## CoNiB2 [Amm2]
SevenNet-l3i5 (machine-learned potential) results
formation enthalpy: -0.31 eV per atom

## 2H-SiC [P63mc]
WC results
remark: doubtful: it includes the strain energy of another functional's geometry
mixing energy relative to Si and C in the P63/mmc structure: -273.0 meV per atom

## rhombohedral tungsten disulphide, two-dimensional crystal, 5L
PBE results
remark: doubtful
ionisation energy: 4.83 eV
observed: WS2 (R3m): ionisation energy = 5.74 eV (film, 1 layer)

## BaGa2As2 [P21/c], (010) surface, 14.8 Å film
PBEsol results
average nearest-neighbor distance: 2.598 Å
distance between the top and bottom atomic planes of the slab: 12.91 Å
minimum interatomic distance: 2.312 Å

## RuAsN [Pmn21]
MACE-MPA-0 (machine-learned potential) results
average volume per atom: 12.9 Å3/atom

## (11-20)-oriented Ga2Al3P3As2 surface [R3m], film thickness 7.9 Å
PBE results
surface energy γ: 0.73 J/m2

## (010)-oriented MgCoF4 surface [Cmmm], film thickness 9.9 Å
PBEsol results
net spin moment: 0.50 μB/atom

## indium monotelluride [R3m], two-dimensional crystal, 3L
PBE+D3(BJ) results
remark: doubtful
electron affinity: 4.19 eV

## Ba2SnPbS4 [P21]
PBE results
average volume per atom: 31.2 Å3/atom

## (110)-oriented Ni2Au3Al3 surface [P4mm], film thickness 11.5 Å
PBEsol results
average nearest-neighbor distance: 2.537 Å
distance between the top and bottom atomic planes of the slab: 9.515 Å
minimum interatomic distance: 2.354 Å

## magnesium scandium selenide spinel
PBE results
remark: doubtful: it includes the strain energy of another functional's geometry
formation enthalpy: -1.57 eV per atom

## (11-20)-oriented ordered Cd0.5Hg0.5Te surface [P3m1], film thickness 9.2 Å
PBEsol results
surface energy γ: 0.19 J/m2

## WMo2ReS8 [Pmm2], substitutional indium on the molybdenum site (site 1 of 2), 1 out of 4
LDA results
remark: doubtful
DOS near EF (about ±0.4 eV): 0.193 states/eV per atom

## Sn4S6TeSe [R3m]
PBEsol results
average volume per atom: 24.7 Å3/atom

## ordered Al0.5Ga0.5As [P4/mmm]
PET-MAD-S 1.6 (machine-learned potential) results
average volume per atom: 18.6 Å3/atom

## β-lead monoxide, substitutional indium on the lead site, 1 out of 16
r2SCAN+rVV10 results
net μ_spin per cell: 1 Bohr magnetons
largest atomic spin magnetic moment: 0.085 Bohr magnetons

## alpha-caesium lead iodide [Pm-3m]
r²SCAN results
average volume per atom: 51.2 Å3/atom
observed: CsPbI3 (Pnma): volume = 47.46 Å³/atom (295 K, diffraction)

## Co2TiSnO6 [R3]
MACE-MPA-0 (machine-learned potential) results
Voigt–Reuss–Hill shear modulus: 59.17 GPa
polycrystalline Young's modulus (Hill): 158.5 GPa
Γ-point frequency of the computational cell's topmost phonon branch: 632.4 1/cm
energy of mixing ΔE_mix (reference states: CoTiO3 and CoSnO3, both in space group R-3): 27.33 meV per atom
isotropic Poisson ratio (VRH): 0.339
longitudinal sound velocity vl (polycrystalline): 6.581 km s⁻¹

## beta-MgPd3
PBEsol results
DOS near EF (about ±0.2 eV): 0.996 states/eV per atom
average electron speed at the Fermi level: 3.560 10⁵ m/s

## (111)-oriented L12 Fe3Ge surface, film thickness 4.1 Å
LDA results
DOS near EF (about ±0.2 eV): 1.149 states/eV per atom
near-EF spin polarization: -75.09 %
largest atomic spin magnetic moment: 2.479 Bohr magnetons

## TaMoCo6 [P4/mmm], substitutional rhenium on the molybdenum site, 1 out of 4
rSCAN results
remark: doubtful: it includes the strain energy of another functional's geometry
ΔE_sub: 0.18 eV

## Sc2GaN3 [Immm]
r²SCAN results
calculated maximum gap around the Fermi energy: 1.293 eV
calculated HOMO-LUMO energy gap ΔEHL: 1.293 eV

## (001)-oriented tantalum metal surface [Pm-3n], film thickness 8.5 Å
revPBE results
remark: doubtful: it includes the strain energy of another functional's geometry
surface energy γ: 2.63 J/m2
observed: Ta (Im-3m): mean surface energy = 2.5 J/m² (solid at melting point)

## (110)-oriented R-niobia surface [C2/m], film thickness 3.7 Å
MACE-MPA-0 (machine-learned potential) results
surface energy γ: 0.58 J/m2

## Rb2BrI [P4/mmm], (110) surface, 10.6 Å film
PBEsol results
electron affinity: 1.68 eV

## PtPdSi2 [Pmn21]
PBE results
unit-cell parameter a: 3.560 Å
unit cell dimension b: 5.634 Å
length of lattice vector c: 6.067 Å
ρ_calc: 9.761 g/cm3
average nearest-neighbor distance: 2.447 Å
minimum interatomic distance: 2.437 Å

## vanadium disilicide [P3112], substitutional zinc on the silicon site, 1 out of 18
LDA results
DOS near EF (about ±0.4 eV): 0.449 states/eV per atom

## ordered Si1.5Sn0.5C [P321]
r²SCAN results
formation enthalpy: 0.31 eV per atom

## GaAl2P3 [Imm2], substitutional silicon on the gallium site, -2% biaxial strain in the (100) plane (cubic {110}), 1 in 5 substituted
LDA results
calculated maximum gap around the Fermi energy: 1.202 eV
calculated HOMO-LUMO energy gap ΔEHL: 0.000 eV

## rutile GeO2 [P42/mnm], (001) surface, 4.3 Å film
PBEsol results
surface energy γ: 2.48 J/m2

## Al2NP [R-3m], substitutional selenium on the phosphorus site, 1 out of 7
MACE-MPA-0 (machine-learned potential) results
ΔE_sub: -0.51 eV

## (10-10)-oriented hexagonal diplatinum silicide surface, film thickness 5.6 Å
r²SCAN results
surface energy γ: 1.67 J/m2